Within DFT-HSE06, Ba2SrBr6 (P-62m) is found to have a theoretical band gap of 4.84 eV.
Within LAK, Sn7Si (P-4m2) is found to have a theoretical band gap of 0.00 eV.
1T-WSe2 (P-3m1) was studied in r2SCAN-L, where its theoretical band gap equals 0.00 eV. Experiment gives WSe2 (P63/mmc) a band gap of 1.2 eV (indirect).
Within DFT-HSE06, tetragonal LaBi2O4Cl (P4/mmm, #123) (-0.5% (001) biaxial strain) is found to have a theoretical band gap of 2.25 eV. In experiments on unstrained LaBi2O4Cl (P21/c), the band gap is 2.79 eV (powder, optical absorption edge).
tetragonal Ba2CdH6 (I4/mmm, #139) was studied in DFT-HSE06, where its theoretical band gap equals 2.22 eV.
rhombohedral In3GaTeSe3 (R3m, #160) (uniaxial strain ∥ [11-20]: -1.6%) was studied in HSE06+D3, where its theoretical band gap equals 0.88 eV.
Within DFT-PBEsol, rhombohedral Cu3VSSe3 (R3m, #160) is found to have a theoretical band gap of 0.82 eV.
hexagonal Mn2C (P63/mmc, #194) (at the lattice parameters of Mn2N) was studied in DFT-PBEsol, where its theoretical band gap equals 0.00 eV.
Within optB88-vdW, trigonal Nb3TiSi2Sn2 (P-3m1, #164) (ordered, space group P-3m1, 5% unlike pairs) is found to have a theoretical band gap of 0.00 eV.
Within OFR2, triclinic TaCoIrAl5 (P1, #1) is found to have a theoretical band gap of 0.00 eV.
Rb2BaZn2S4 (P-1) (P-1 order with 50% unlike pairs) was studied in sX-LDA, where its theoretical band gap equals 2.41 eV.
Within evGW0@r2SCAN, monoclinic In3Ga2As2Sb3 (C2, #5) (at the lattice parameters of In3Ga2P2Sb3) is found to have a theoretical band gap of 0.90 eV.
monoclinic C26H10F4S4 (P21/c, #14) (at p = 0.5 GPa) was studied in GAM, where its theoretical band gap equals 1.95 eV.
trigonal Ru3Pt2Ni (P3m1, #156) was studied in PBEsol+SOC, where its theoretical band gap equals 0.00 eV.
Within PBEsol+SOC, Mn2PdAuSb2 (P-4m2) is found to have a theoretical band gap of 0.00 eV.
orthorhombic Zr3Se (Cmcm, #63) (uniaxial strain ∥ [010]: +3%) was studied in DFT-HSE06, where its theoretical band gap equals 0.00 eV.
Within PBEsol+DMFT, tetragonal Sr2Rh4NiSb3 (P-4m2, #115) is found to have a theoretical band gap of 0.00 eV.
AlSF (P-1) was studied in DD-RSH-CAM, where its theoretical band gap equals 6.09 eV.
Within HISS, hexagonal Ba2PdNiSb2 (P-6m2, #187) is found to have a theoretical band gap of 0.00 eV.
Within DFT-HSE06, Ga4Al3InAs6Sb2 (Cm) (+2.4% uniaxial strain along [100], other dimensions held) is found to have a theoretical band gap of 0.90 eV.
tetragonal Pb2GeSiP4 (I-4, #82) was studied in SCAN+rVV10 (remark: doubtful: the gap is so narrow that the bands may be crossed or inverted), where its theoretical band gap equals 0.11 eV.
tetragonal Au2InBi (P4/mmm, #123) (uniaxial strain ∥ [100]: -0.75%) was studied in HSEsol, where its theoretical band gap equals 0.00 eV.
monoclinic La4NiPt3Sn2 (Cm, #8) was studied in v2-sregTM, where its theoretical band gap equals 0.00 eV.
monoclinic C24H16S2 (P21, #4) was studied in HSE06+D3(BJ), where its theoretical band gap equals 2.40 eV.